DFT results

According to HISS, a (100) film of Al8Mo2Nb (≈14-Å-thick layer with the outermost Al substituted by Ti, indices in the ordered crystal's lattice basis) has a theoretical band gap Eg of 0.00 eV.

According to PBEsol+DMFT, Ir2Mg6Rh (P-3m1, trigonal) has a largest local d moment surviving at long times in the paramagnet of 0.032 Bohr magnetons, a maximum short-time (τ = 0) d-shell moment of 0.907 Bohr magnetons and a ratio of the quasiparticle effective mass to the band mass of 1.014.

When O4TaY (C2/c) is measured, the band gap is 5.0 eV (transmittance). At the DFT (PBEsol) level, M-O4TaY shows a theoretical largest Eg near the Fermi energy of 4.032 eV and a theoretical occupied-unoccupied gap of 4.032 eV.

When CdO (cubic, Fm-3m) is measured, the formation enthalpy is -60.86 kcal/mol (298 K). According to r2SCAN+rVV10, CdO (Pm-3n, cubic) (remark: doubtful: it includes the strain energy of another functional's geometry) has an enthalpy of formation of -1.08 eV per atom.

According to N12, MoTa2Ti6 (P-3, trigonal) has a theoretical band gap Eg of 0.00 eV.

At the PET-OMAD-S (machine-learned potential) level, the Ir(Pt) defect in AgPt2Zr (I4/mmm, tetragonal) (substituted fraction x = 1/16) shows a substitution energy of 0.73 eV.

At the r2SCAN+SOC level, the neutral Va(Sc) defect in Ga6LaSc (P4/mmm, tetragonal) (32-atom simulation cell) shows a density of electronic states g(E) within roughly 0.4 eV on either side of the Fermi level of 0.440 states/eV per atom.

According to r2SCAN+rVV10, the Co(Ir) defect (next to 2 In and 10 Ir) in InIr8 (I4/mmm, tetragonal) (substituted fraction x = 1/24) has a density of electronic states g(E) within roughly 0.4 eV on either side of the Fermi level of 1.065 states/eV per atom, a spin polarisation in the vicinity of the Fermi level of 0.10 %, a total spin moment ms of the cell of 2.451 Bohr magnetons and a maximum site-projected spin moment of 2.042 Bohr magnetons.

At the SOGGA11 level, Ge substituting for Sn in Sr2SnF8 (C2/m) (1 in 4) (remark: doubtful: it includes the strain energy of another functional's geometry) shows a substitution energy of 0.48 eV.

At the DFT (PBEsol) level, Sn substituting for Co (6-fold site) in Hf4Co7Ge6 (Im-3m) (1 in 14) shows a substitution energy of 4.02 eV.

According to DFT (r2SCAN), the P(Se) defect (next to 4 Cd) in BeCd4Se5 (I-4, tetragonal) (substituted fraction x = 1/15) (remark: doubtful: the moment doesn't fit the electron count, so bands are partly filled on this k-mesh) has a theoretical largest Eg near the Fermi energy of 1.409 eV and a theoretical occupied-unoccupied gap of 0.000 eV.

According to DFT (r2SCAN), the neutral Va(Cu) defect in a sheet of CrCu2S4 (28-atom simulation cell) (remark: doubtful) has a total spin moment ms of the cell of 1 Bohr magnetons.

According to DFT (PBEsol), Hf2InRh2 (P4/mbm, tetragonal) has an enthalpy of formation of -0.71 eV per atom.

At the r2SCAN+SOC level, the neutral Nb(i) defect in NbS7TeW3 (P3m1, trigonal) (vs. pure elements, 36 atoms/cell) (remark: doubtful: it includes the strain energy of another functional's geometry) shows an E_f of 2.87 eV.

According to rMS-RPBEl, ScZr4Cu (P4/mmm) (remark: doubtful: it includes the strain energy of another functional's geometry) has an enthalpy of formation of -0.05 eV per atom.

At the DFT-LDA level, the Zr(Hf) defect in Al8CoHf2 (P4/mmm, tetragonal) (substituted fraction x = 1/8) shows a density of electronic states g(E) within roughly 0.4 eV on either side of the Fermi level of 0.381 states/eV per atom.